DFT results

W2MoSi6 (C222), -0.5% uniaxial strain along [001]
functional: PBE
a: 4.619 angstrom
b-axis length: 8.009 angstrom
lattice parameter c: 6.599 angstrom
ρ: 8.599 g/cm3
⟨d<sub>NN</sub>⟩: 2.563 angstrom
minimum first-shell distance around Mo: 2.573 angstrom

ordered LaCl<sub>1.5</sub>I<sub>1.5</sub> (#38), under uniaxial strain of -0.75% in the [100] direction
functional: PBE+D3(BJ)
a: 9.379 angstrom
b-axis length: 4.324 angstrom
lattice parameter c: 12.35 angstrom
ρ: 5.073 g/cm3
⟨d<sub>NN</sub>⟩: 3.028 angstrom
minimum first-shell distance around I: 3.265 angstrom

ordered Ta<sub>0.5</sub>Nb<sub>0.5</sub>C (#166), at a pressure of 1.5 GPa
functional: PBEsol
a: 3.139 angstrom
lattice parameter c: 15.38 angstrom
ρ: 11.31 g/cm3
⟨d<sub>NN</sub>⟩: 2.214 angstrom
minimum first-shell distance around Ta: 2.209 angstrom
maximum distance from Ta to its first-shell neighbors: 2.209 angstrom

BaPbZr<sub>2</sub>O<sub>6</sub> (#38)
functional: PBEsol
a: 8.317 angstrom
b-axis length: 5.882 angstrom
lattice parameter c: 5.954 angstrom
ρ: 7.103 g/cm3
⟨d<sub>NN</sub>⟩: 2.160 angstrom

HgZn<sub>3</sub>S<sub>2</sub>Se<sub>2</sub> (#156)
functional: PBEsol
a: 3.969 angstrom
lattice parameter c: 13.08 angstrom
ρ: 5.758 g/cm3
⟨d<sub>NN</sub>⟩: 2.386 angstrom

BaSrHf2O6 (P4/mmm)
functional: PBEsol
a: 5.835 angstrom
lattice parameter c: 4.124 angstrom
ρ: 8.018 g/cm3
⟨d<sub>NN</sub>⟩: 2.232 angstrom

MnSi<sub>12</sub>C<sub>2</sub> (#74)
functional: PBE
a: 7.617 angstrom
b-axis length: 10.32 angstrom
lattice parameter c: 11.18 angstrom

SnZnO<sub>2</sub> (#129)
functional: rev-vdW-DF2
a: 3.886 angstrom
lattice parameter c: 8.007 angstrom
ρ: 5.936 g/cm3
⟨d<sub>NN</sub>⟩: 2.079 angstrom

WTi<sub>2</sub>VO<sub>8</sub> (#21), under uniaxial strain of +1.2% in the [010] direction
functional: PBEsol
a: 5.454 angstrom
b-axis length: 9.232 angstrom
lattice parameter c: 5.455 angstrom
ρ: 5.543 g/cm3
⟨d<sub>NN</sub>⟩: 1.920 angstrom
minimum first-shell distance around V: 1.970 angstrom

KCuZrS3 (Cmcm)
functional: PBE
a: 3.765 angstrom
b-axis length: 14.35 angstrom
lattice parameter c: 9.825 angstrom
ρ: 3.630 g/cm3
⟨d<sub>NN</sub>⟩: 2.504 angstrom
minimum first-shell distance around S: 2.292 angstrom
experiment: a = 3.73, b = 13.915, c = 9.754 Å (single crystal, 113 K, single-crystal X-ray diffraction, on the paper's own axes)

monoclinic WO3 (P21/c)
functional: PBEsol
a: 7.620 angstrom
b-axis length: 7.498 angstrom
lattice parameter c: 7.698 angstrom
ρ: 7.002 g/cm3
⟨d<sub>NN</sub>⟩: 1.809 angstrom
angle between the a and c axes of the conventional cell: 90.37 deg
experiment: a = 7.297, b = 7.528, c = 7.68 Å (monoclinic, powder, P21/n setting, XRD Rietveld refinement, on the paper's own axes), density 7.16 g/cm³ (specific gravity)

BaSrTi<sub>2</sub>O<sub>6</sub> (#123), biaxial ε<sub>∥</sub> = -1%, (110) plane
functional: PBE
a: 3.980 angstrom
lattice parameter c: 7.892 angstrom
ρ: 5.535 g/cm3
⟨d<sub>NN</sub>⟩: 2.132 angstrom
minimum first-shell distance around O: 1.934 angstrom
maximum distance from O to its first-shell neighbors: 2.012 angstrom

GeAs<sub>2</sub>STe<sub>3</sub> (#44), at a pressure of 3 GPa
functional: PBE
a: 5.614 angstrom
b-axis length: 5.632 angstrom
lattice parameter c: 11.48 angstrom
ρ: 5.833 g/cm3
⟨d<sub>NN</sub>⟩: 2.568 angstrom
minimum first-shell distance around S: 2.346 angstrom

Mn2SeTe (P2/m)
functional: r2SCAN
a: 3.993 angstrom
b-axis length: 3.994 angstrom
lattice parameter c: 5.634 angstrom
ρ: 5.848 g/cm3
⟨d<sub>NN</sub>⟩: 2.817 angstrom
angle between the a and c axes of the conventional cell: 90.03 deg

MoSSe (#187), P-6m2 ordering, 35% unlike pairs
functional: r2SCAN+D3(BJ)
a: 3.233 angstrom
lattice parameter c: 25.33 angstrom
ρ: 5.993 g/cm3
⟨d<sub>NN</sub>⟩: 2.455 angstrom

orthorhombic SnF<sub>2</sub>, under uniaxial strain of +2% in the [100] direction
functional: rev-vdW-DF2
a: 4.765 angstrom
b-axis length: 5.328 angstrom
lattice parameter c: 8.239 angstrom
ρ: 4.976 g/cm3
⟨d<sub>NN</sub>⟩: 2.146 angstrom
minimum first-shell distance around Sn: 2.141 angstrom
experiment: SnF2 (P212121): a = 4.989, b = 5.139, c = 8.478 Å (diffraction, on the paper's own axes); unstrained SnF2 (monoclinic, C2/c): density 4.85 g/cm³

NaCrSi<sub>2</sub>O<sub>6</sub> (#15)
functional: PBE+U
a: 9.742 angstrom
b-axis length: 8.850 angstrom
lattice parameter c: 5.351 angstrom
angle between the a and c axes of the conventional cell: 107.7 deg
experiment: a = 9.572, b = 8.709, c = 5.268 Å (single crystal, single-crystal X-ray diffraction, on the paper's own axes)

defect chalcopyrite ZnIn<sub>2</sub>Te<sub>4</sub>
functional: PBE
a: 6.249 angstrom
lattice parameter c: 12.62 angstrom
ρ: 5.428 g/cm3
⟨d<sub>NN</sub>⟩: 2.742 angstrom
minimum first-shell distance around Te: 2.699 angstrom
maximum distance from Te to its first-shell neighbors: 2.852 angstrom
experiment: a = 6.122, c = 12.24 Å (defect chalcopyrite, 298 K), density 5.83 g/cm³ (defect chalcopyrite)

InBP<sub>2</sub> (#160), biaxial ε<sub>∥</sub> = +1.5%, (10-10) plane
functional: PBE
a: 3.671 angstrom
lattice parameter c: 38.30 angstrom
ρ: 4.129 g/cm3
⟨d<sub>NN</sub>⟩: 2.180 angstrom
minimum first-shell distance around In: 2.461 angstrom
maximum distance from In to its first-shell neighbors: 2.593 angstrom

Sn<sub>4</sub>Ge<sub>5</sub>C (#160)
functional: PBEsol
a: 4.138 angstrom
lattice parameter c: 51.22 angstrom
ρ: 5.574 g/cm3
⟨d<sub>NN</sub>⟩: 2.422 angstrom

edgarbaileyite (Hg<sub>6</sub>Si<sub>2</sub>O<sub>7</sub>), biaxial ε<sub>∥</sub> = -2%, (010) plane
functional: PBEsol
a: 11.60 angstrom
b-axis length: 7.906 angstrom
lattice parameter c: 5.906 angstrom
ρ: 9.016 g/cm3
⟨d<sub>NN</sub>⟩: 1.827 angstrom
minimum first-shell distance around Hg: 2.110 angstrom
experiment: Hg6Si2O7 (C2/m): a = 11.755, b = 7.678, c = 5.991 Å (single crystal, single-crystal X-ray diffraction, on the paper's own axes); unstrained Hg6Si2O7 (edgarbaileyite, C2/m): density 9.13 g/cm³ (X-ray density)

MgNi<sub>4</sub>S<sub>8</sub> (#166)
functional: PBE
a: 6.745 angstrom
lattice parameter c: 17.99 angstrom
ρ: 3.624 g/cm3
⟨d<sub>NN</sub>⟩: 2.301 angstrom

wurtzite GaN (P63mc), at 2.5 GPa
functional: PBE
a: 3.204 angstrom
lattice parameter c: 5.219 angstrom
ρ: 5.994 g/cm3
⟨d<sub>NN</sub>⟩: 1.958 angstrom
minimum first-shell distance around N: 1.958 angstrom
maximum distance from N to its first-shell neighbors: 1.966 angstrom
experiment: GaN (hexagonal, P63mc) at ambient pressure: a = 3.19, c = 5.19 Å, density 6.1 g/cm³ (293 K)

Ta3CN2 (Amm2), +1.5% uniaxial strain along [010]
functional: PBEsol
a: 5.810 angstrom
b-axis length: 9.131 angstrom
lattice parameter c: 5.220 angstrom
ρ: 13.98 g/cm3
⟨d<sub>NN</sub>⟩: 2.085 angstrom
minimum first-shell distance around N: 2.033 angstrom